First-principles data

According to HSE06, beta-TeO3 ([1-100], [11-20] shear strain component = +2.25%) has a theoretical minimum vertical band gap of 2.999 eV, an energy relative to the unstrained structure of 2.407 meV per atom and a σ_shear of 2.970 GPa.
According to SevenNet-0 (machine-learned potential), trigonal intermetallic HgLi2AcBi2 [No. 164] has a cell volume per atom of 28 Å3/atom.
At the PBEsol level, Zn3Hg2S4Se [I-4m2] shows an effective mass of electrons of 0.06 m_0.
At the PBEsol level, orthorhombic niobium tungsten boride NbWB2 [No. 38] shows a density of states within about 0.2 eV of the Fermi energy of 0.367 states/eV per atom.
Measurements on unstrained Ge (diamond, Fd-3m) find a refractive index of 4 (300 K). At the r2SCAN level, 4H-Ge [P63/mmc] (+3% shear strain between [11-20] and [1-100]) (remark: doubtful: the k-mesh, or the interpolation on it, may be too coarse) shows a reflectance at 589 nm of 45.83 % and a refractive index at a wavelength of 589 nm of 4.885.
According to r2SCAN+D3(BJ), triclinic C6H2B2Cl2O4 [No. 2] (at 4 gigapascals) has an effective mass of electrons of 1.30 m_0.
At the HSE06 level, cubic intermetallic NbCoCu4 [No. 216] ((001) biaxial strain, ε = +1.5%) shows a cell volume per atom of 13 Å3/atom.
At the r2SCAN level, Ru2B3 [P63/mmc] (+1% biaxial strain in the (11-20) plane) shows a theoretical energy gap of 0.0 eV.
At the r2SCAN level, trigonal Li14P2N6O3 [No. 147] ((0001) biaxial strain, ε = +2.4%) shows an energy relative to the unstrained structure of 5.316 meV per atom and an average in-plane stress (σ_xx + σ_yy)/2 (tensile > 0) of 4.659 GPa.
At the PBEsol level, orthorhombic LaTiO3 [Pnma] (+4.5% shear strain between [010] and [001]) shows a density of states within about 0.4 eV of the Fermi energy of 0.450 states/eV per atom, an energy relative to the unstrained structure of 5.447 meV per atom and a σ_shear of 3.255 GPa.
According to HSE06, monoclinic intermetallic Co2Ag2Ir3 [No. 8] ((001) biaxial strain, ε = -1.6%) (remark: doubtful: the cell isn't fully relaxed) has a net spin moment of 0.8 Bohr magnetons per atom.
According to PET-OMat-S (machine-learned potential), tetragonal nickel gold antimonide NiAuSb4 [No. 123] has a formation energy per atom of 0.0 eV/atom.
According to vdW-DF3-opt1, CdMoN2 [P63mc] has a density of states within about 0.2 eV of the Fermi energy of 0.157 states/eV per atom.
According to PBE0, Mg2Al2Se5 [P-3m1] (+1.5% shear strain between [1-100] and [0001]) has a theoretical energy gap of 2.9 eV.
Experiment gives unstrained CdP2 (Pna21) a volume of 23.07 Å³/atom (diffraction). According to PET-MAD-S 1.6 (machine-learned potential), orthorhombic CdP2 ((100) biaxial strain, ε = -1%) has a cell volume per atom of 23 Å3/atom.
According to HSE06, rhombohedral cadmium zirconium fluoride CdZrF6 [No. 148] has a cell volume per atom of 19 Å3/atom.
At the MACE-MPA-0 (machine-learned potential) level, ScSe4 [P4/mcc] shows a Voigt–Reuss–Hill shear modulus of 15.40 GPa, a Hill-averaged Young's modulus of 39.53 GPa, an elastic stiffness constant C11 of 63.33 GPa, an elastic stiffness constant C12 of 40.62 GPa, an elastic stiffness constant C13 of 5.59 GPa and an elastic stiffness constant C33 of 54.34 GPa.
At the RS-DDH level, triclinic C9H5N [No. 2] (remark: doubtful: the k-mesh, or the interpolation on it, may be too coarse) shows a theoretical minimum vertical band gap of 5.525 eV.
At the r2SCAN+rVV10 level, trigonal WNbSe2Te2 [No. 156] ((0001) biaxial strain, ε = +0.5%) (remark: doubtful: the average over energy may be far from the value at the Fermi level itself, and can even change the other way) shows a density of states within about 0.4 eV of the Fermi energy of 0.434 states/eV per atom.
In experiments on Li3PO4 (Pmn21), the volume is 9.72 Å³/atom (diffraction). According to mBEEF, β-Li3PO4 has a cell volume per atom of 10 Å3/atom.
According to PBEsol, HfRh4Cu2Si [P4/mmm] (remark: without LO-TO splitting) has an ω_max(Γ) of 299 cm⁻¹.
According to GFN1-xTB (tight binding), rhombohedral Al2Ga3P4Sb [No. 160] ((11-20) biaxial strain, ε_∥ = -2.25%, ε_⊥ = 0) has an energy relative to the unstrained structure of 12.13 meV per atom and an average in-plane stress (σ_xx + σ_yy)/2 (tensile > 0) of -3.961 GPa.
According to PET-MAD-S 1.6 (machine-learned potential), orthorhombic Na3PSe4 [No. 31] (remark: without LO-TO splitting) has an ω_max(Γ) of 433 cm⁻¹.
According to LDA, cubic Xe [No. 225] has a cell volume per atom of 50 Å3/atom.